According to PET-OMat-S (machine-learned potential), Rh2SrBaO6 (P3m1, no. 156) ((0001) in-plane biaxial strain of +1.2%) has a volume per atom of 14.9 Å³/atom.
At the WC level, MoLaN3 (Ama2, no. 40) shows a volume per atom of 16.2 Å³/atom.
According to DFT (PBEsol), Rb2Si2Se5 (C2/c) has a volume per atom of 32.3 Å³/atom.
According to DFT (PBEsol), Hg3PbS2Se2 (Pmm2, no. 25) (Amm2-ordered) has a volume per atom of 29.3 Å³/atom.
According to DFT (PBEsol), RuMn4Nb5 (P4/mmm, no. 123) ((001) in-plane biaxial strain of +3%) has a volume per atom of 14.7 Å³/atom.
According to DFT (r2SCAN), AuAsSe (P21/m, no. 11) (at a pressure of 4.5 GPa) has a volume per atom of 19.6 Å³/atom.
According to MACE-MPA-0 (machine-learned potential), SrPS4 (P-1) has a volume per atom of 26.5 Å³/atom.
At the PET-OMat-S (machine-learned potential) level, EuCsTe2 (P63/mmc, no. 194) (uniaxial strain ∥ [0001]: +2.4%) shows a volume per atom of 43.2 Å³/atom.
At the HSE06+D3(BJ) level, 1T-NbSe2 (uniaxial strain ∥ [11-20]: +2.4%) shows a volume per atom of 20.2 Å³/atom. When unstrained NbSe2 (P-6m2) is measured, the volume is 22.24 Å³/atom (diffraction).
At the r2SCAN+D3(BJ) level, orthorhombic SiS2 shows a volume per atom of 24.1 Å³/atom. In experiments on it, the volume is 24.96 Å³/atom (diffraction).
According to CHGNet 0.3.0 (machine-learned potential), Li4Nb4SO7 (Cm) (+0.75% biaxial strain in the (001) plane) has a volume per atom of 11.0 Å³/atom.
At the rMS-RPBEl level, VAu3NaTe4 (P-43m, no. 215) shows a volume per atom of 30.4 Å³/atom.
According to DFT (r2SCAN), D022 Al3Ti has a volume per atom of 15.6 Å³/atom.
According to PET-OMat-S (machine-learned potential), Rh3P2 (P-4m2, no. 115) has a volume per atom of 14.1 Å³/atom.
At the DFT (r2SCAN) level, Mn3Nb2Zr (I4/mmm, no. 139) shows a volume per atom of 14.7 Å³/atom.
According to DFT (r2SCAN), CuIrTi2Hf2 (P4/mmm, no. 123) ((001) in-plane biaxial strain of -1.2%) has a volume per atom of 16.7 Å³/atom.
According to DFT (PBEsol), SnGaPt4Y4 (P4/mbm, no. 127) has a volume per atom of 20.9 Å³/atom.
At the DFT (r2SCAN) level, Al3Pt2 (P-3m1, no. 164) shows a volume per atom of 15.9 Å³/atom.
At the DFT (PBEsol) level, ZnSb2SeSCl2 (Cm, no. 8) shows a volume per atom of 25.3 Å³/atom.
According to DFT (PBEsol), Ga2In2BAs5 (R3m, no. 160) ((0001) in-plane biaxial strain of -4.5%) has a volume per atom of 21.5 Å³/atom.
At the DFT (PBEsol) level, RbKSrCr2O8 (R3m) (+4.5% biaxial strain in the (0001) plane) shows a volume per atom of 16.2 Å³/atom.
According to DFT (PBEsol), Mo2TaNbAs6 (Cm) (at 6 GPa) has a volume per atom of 16.9 Å³/atom.
According to PET-OMat-S (machine-learned potential), GaVGe (P3112, no. 151) has a volume per atom of 15.0 Å³/atom.
At the DFT (r2SCAN) level, Fe3As (Pm-3n) shows a volume per atom of 12.4 Å³/atom.